Calculated properties

We ran PET-MAD-S 1.6 (machine-learned potential) on CGe₂Si₅ in P3m1 (at a pressure of 6 GPa) and found that its average volume per atom is 17 Å³/atom.
We ran HSEsol on RbSc₂Te₄Tl in P6̄m2 and found that its computed band gap is 1.1 eV.
When Co₄Rh₄W in Cm ((100) in-plane biaxial strain of -1%) is calculated with SevenNet-0 (machine-learned potential), the average volume per atom is 13 Å³/atom.
When CdO₈S₂Sr in R3̄ (with the lattice vectors of SrMgS₂O₈) is calculated with r2SCAN+rVV10 (remark: doubtful), the harmonic mean of the directional hole effective masses is 2.835 m_e.
When In₆SnSr₂ in P3̄m1 is calculated with DFT (PBEsol) (remark: without LO-TO splitting), the highest Γ-point phonon frequency is 153 1/cm.
We ran rev-vdW-DF2 on B₄CCl₆O in R3m (at a pressure of 1.5 GPa) and found that its average volume per atom is 19 Å³/atom. Experiment gives B4CCl6O (R3m) at ambient pressure a volume of 22.69 Å³/atom (292 K, diffraction).
When K2MgGeS4 in I-42m is calculated with BLYP+D3, the average volume per atom is 25 Å³/atom.
When Pt₃Rh₂Zn₃ in C222 is calculated with DFT (PBEsol), the DOS near EF (about ±0.2 eV) is 0.847 states/eV per atom, the Voigt–Reuss–Hill shear modulus is 62.32 GPa, the isotropic Young's modulus in the Voigt–Reuss–Hill (VRH) scheme is 170.6 GPa, the Poisson's ratio (Hill) is 0.369, the longitudinal wave velocity of the polycrystalline aggregate is 4.533 km/s and the S-wave velocity of the polycrystalline material is 2.065 km/s.
When Bi₂Ga₃P in P4/mmm is calculated with hybrid DFT (HSE06), the computed band gap is 0.0 eV.
When GeO₆Sn₂Zn₃ in P4mm is calculated with hybrid DFT (HSE06) (remark: doubtful: it includes the strain energy of another functional's geometry), the formation enthalpy is -1.1 eV per atom.
When Hf₂N₆W₃Zr in P6̄2m is calculated with DFT (PBEsol), the DOS near EF (about ±0.4 eV) is 0.212 states/eV per atom.
We ran DFT (PBEsol) on SrN in C2/m (+2.25% shear strain between [100] and [010]) and found that its DOS near EF (about ±0.2 eV) is 0.523 states/eV per atom, its E_strain is 0.664 meV atom⁻¹ and its shearing stress is 0.454 GPa.
When SiCl4 in I-43m (at 1 GPa) is calculated with DFT (LDA), the harmonic mean of the directional hole effective masses is 1.409 m_e.
We ran DD-PBE0 on Ag₂F₅OSb in Imm2 and found that its computed band gap is 5.4 eV.
When Ta3N5 in Cmcm (+1.5% uniaxial strain along [001]) is calculated with DFT (r2SCAN), the harmonic mean of the directional hole effective masses is 0.551 m_e, the E_strain is 2.840 meV atom⁻¹ and the axial stress under uniaxial loading (tensile positive) is 4.861 GPa.
We ran rev-vdW-DF2 on CuInO₅Y₂ in P3m1 and found that its spectral reflectance at 589 nm is 15.78 %, its 589 nm refractive index is 2.246, its k (589 nm) is 0.361, its 193 nm refractive index is 2.481 and its k (193 nm) is 1.028.